[r2SCAN meta-GGA] Pd-Au-Al compound Pd6Au5Al (Immm), (001) surface, 6.2 Å film: average nearest-neighbour interatomic distance = 2.628 Å, geometric slab thickness excluding atomic radii = 4.692 Å, shortest nearest-neighbor distance = 2.518 Å
[r²SCAN+D3(BJ)] VSnS2Se2 (P2/m): magnetic moment = 0.2 μB per atom
[r2SCAN meta-GGA] Mg-Sc-Zr-Ti compound Mg6Sc6Zr2Ti (Fmmm): mean interatomic distance between titanium and its 12 nearest neighbouring atoms = 3.150 Å
[rev-vdW-DF2] MoSTe (Imm2), sheet, 1 layer: IP = 5.4 eV
[r2SCAN meta-GGA] CaPb4S5 (calcium lead sulfide) (Immm), (010) surface, 8.8 Å film: surface energy = 0.3 J m-2
[HISS+SOC] Sr2Pb (Pnma): calculated band gap = 0.2 eV
[HSE06 hybrid DFT] SrCuBiSe3 (P21/m), (010) surface, 8.2 Å film: surface energy = 0.4 J m-2
[PET-MAD-S 1.6 (machine-learned potential)] ordered BeSn0.5Si0.5Sb1.5As0.5 (P1): transverse sound velocity v_t of the polycrystalline aggregate = 2.737 km s⁻¹, Debye characteristic temperature from elastic data = 310.0 K
[PET-OMat-S (machine-learned potential)] Ta-Ru-Pt compound Ta2RuPt (C2/m), (001) surface, 14.5 Å film: surface energy = 2.1 J m-2
[DFT (PBEsol)] Ba3Lu4O9 (barium lutetium oxide) (R32): mean atomic volume = 16 Å^3/atom; vs expt.: Ba3Lu4O9 (R3): volume 16.24 Å³/atom (diffraction)
[vdW-DF3-opt1] ordered Mg0.75Zn0.25Ga (Immm): DOS within ~0.2 eV of E_F = 0.357 states/eV per atom
[DFT-LDA] CoNiCuAl3 (P4mm), (110) surface, 6.1 Å film: magnetic moment = 0.1 μB per atom
[r2SCAN meta-GGA] La4ZrSc3Bi2Sb2 (C2): mean atomic volume = 29 Å^3/atom
[DFT (PBEsol)] Mg-Au-Ag compound Mg2AuAg (Fm-3m), (110) surface, 18.5 Å film: surface energy = 1.0 J m-2
[r²SCAN+D3(BJ)] Sn3GeO5 (P21), neutral tin vacancy (site 3 of 3), 36-atom cell, from the pure elements: ΔE_f = 2.3 eV
[r²SCAN+rVV10] Mg3Hf2TaN6 (magnesium hafnium tantalum nitride) (C2/m), neutral magnesium vacancy (site 1 of 2), 36-atom cell, from the pure elements (remark: doubtful: it includes the strain energy of another functional's geometry): ΔE_f = 1.8 eV
[r2SCAN meta-GGA] ordered Hg0.4Zn0.6Se0.2Te0.8 (R3m), (11-20) surface, 4.4 Å film: IP = 5.5 eV
[r2SCAN meta-GGA] K5CuSb2 (potassium copper antimonide) (R-3m), (10-10) surface, 8.5 Å film: surface energy = 0.4 J m-2
[WC] Y2Rh2In (Immm), (010) surface, 5.8 Å film (remark: doubtful: it includes the strain energy of another functional's geometry): surface energy = 1.6 J m-2
[HSE06 hybrid DFT] Ba2MgAsSb (Cmc21), (100) surface, 4.7 Å film: calculated lowest direct bandgap = 1.469 eV
[r²SCAN+D3(BJ)-ATM] Ir-Rh compound Ir5Rh (Amm2): DOS within ~0.4 eV of E_F = 1.209 states/eV per atom
[DFT (PBEsol)] YSc5AlN7 (yttrium scandium aluminum nitride) (Cm), neutral yttrium-on-scandium antisite (site 4 of 5), 28-atom cell, from the pure elements: ΔE_f = 0.9 eV
[r2SCAN meta-GGA] Sr-Au-Al compound SrAu2Al2 (P4/nmm), (100) surface, 6.7 Å film: work function φ = 3.5 eV
[r²SCAN+D3(BJ)] Hf4TaSe10 (P-3m1), As substituting for Se (site 1 of 5), 1 in 40: lattice parameter along the a axis = 3.695 Å, c-axis lattice parameter = 30.99 Å, average distance from the dopant site to its 3 nearest neighbors = 2.643 Å, change in average atomic volume = -0.524 %
[DFT (PBEsol)] Fe5SbAs3 (Imm2): magnetic moment = 0.8 μB per atom
[r²SCAN+SOC] Sc-Ru-Ga compound Sc6RuGa2 (P-62m), (10-10) surface, 6.6 Å film: work function φ = 3.4 eV
[r²SCAN-L] Sn6CuAg5 (R-3): DOS within ~0.4 eV of E_F = 0.382 states/eV per atom
[r²SCAN+SOC] β-LiSn: DOS within ~0.4 eV of E_F = 0.244 states/eV per atom
[r2SCAN meta-GGA] Pb4ZnCdSn2Te8 (I4/mmm) (remark: doubtful: the cell and its end members may not have kept one structure): mixing energy relative to Pb2CdSnTe4 and Pb2ZnSnTe4 in the P4/mmm structure = -3.853 meV atom⁻¹
[TM] Ca3Ag3As2Sb (P31m), Zn substituting for Ag, 1 in 18 (remark: doubtful: it includes the strain energy of another functional's geometry): ΔE_sub = 0.8 eV
[HSE06 hybrid DFT] Ba2SiTe4 (P21/m): calculated band gap = 1.9 eV
[r2SCAN meta-GGA] Sr-Rh-Ga compound SrRhGa (P4/nmm): DOS within ~0.2 eV of E_F = 0.241 states/eV per atom